Computed values

formula & space group & system & expt. & method & average volume per atom [Å3/atom] \\
\hline
palladium bismuth arsenide Pd$_{2}$BiAs & P-6m2, No. 187 & - & - & vdW-DF-cx & 19.8 \\
intermetallic MnCoNi$_{6}$ & P4/mmm, No. 123 & - & - & GGA-PBE & 11.2 \\
cobalt manganese phosphide CoMnP & P-62m, No. 189 & - & CoMnP (Pnma): volume = 11.64 Å³/atom (diffraction) & MACE-MPA-0 (machine-learned potential) & 11.2 \\
vanadium tantalum carbide VTaC$_{2}$ & P4/mmm, No. 123 & - & - & r²SCAN & 10.2 \\
CuPt-ordered InGaAs2 & R3m & - & - & r2SCAN+rVV10 & 25.3 \\
α-quartz SiO2 & P3221 & - & volume = 12.58 Å³/atom (298 K, diffraction) & vdW-DF-cx & 11.8 \\
ruthenium cobalt nickel silicide RuCoNi$_{2}$Si$_{8}$ & P4mm, No. 99 & (001) plane strained biaxially by -0.5% & - & GGA-PBE & 13.6 \\
α-TeO$_{2}$ & - & - & volume = 14.70 Å³/atom (diffraction) & GGA-PBEsol & 14.4 \\
intermetallic AgAl & P-6m2, No. 187 & (0001) plane strained biaxially by -0.8% & unstrained AgAl (R-3m): volume = 17.18 Å³/atom (diffraction) & LDA & 15.6 \\
bcc Co & - & - & Co (Fm-3m): volume = 11.13 Å³/atom (291 K, diffraction) & GGA-PBEsol & 10.7 \\
Ga$_{2}$S$_{2}$Te & I4$_{1}$md, No. 109 & P = 1 GPa & - & revPBE & 27.1 \\
Pt2ZnSn & F-43m & - & - & GGA-PBEsol & 16.3 \\
2H-MoTe$_{2}$ & - & (0001) plane strained biaxially by -2% & unstrained MoTe2 (P63/mmc): volume = 24.96 Å³/atom (diffraction) & LDA & 24.1 \\
zirconium tungsten oxide ZrWO$_{5}$ & Pm, No. 6 & - & - & CHGNet 0.3.0 (machine-learned potential) & 14.3 \\
GeTeSe4 & Cmmm & at 1.5 GPa & - & GGA-PBEsol & 25.6 \\
intermetallic Ti$_{3}$Al$_{5}$ & Pmmm, No. 47 & uniaxially strained by -2% along [100] & - & GGA-PBEsol & 15.6 \\
niobium tungsten selenide NbW$_{3}$Se$_{8}$ & Pmm2, No. 25 & uniaxially strained by +1.2% along [100] & - & PBE+D3(BJ) & 20.3 \\
Mg2In3As3 & P4mm & - & - & MACE-MPA-0 (machine-learned potential) & 22.8 \\
CuPt-ordered In2SbAs & R3m & - & - & GGA-PBE & 33.0 \\
WMoSe$_{2}$Te$_{2}$ & P3m1, No. 156 & (0001) plane strained biaxially by +3% & - & rev-vdW-DF2 & 24.0 \\
HfWGeSiO8 & P-1 & - & - & PET-MAD-S 1.6 (machine-learned potential) & 10.1 \\
KSrFe4As4 & C2/m & -0.5% uniaxial strain along [001] & - & SevenNet-0 (machine-learned potential) & 19.1 \\
intermetallic Fe$_{2}$PtNi$_{9}$ & Cmmm, No. 65 & uniaxially strained by +1.6% along [100] & - & GGA-PBEsol & 11.0 \\
tantalum oxide Ta$_{2}$O$_{5}$ & I4/mmm, No. 139 & - & Ta2O5 (Pmmm): volume = 12.73 Å³/atom (diffraction) & PW91 & 19.2 \\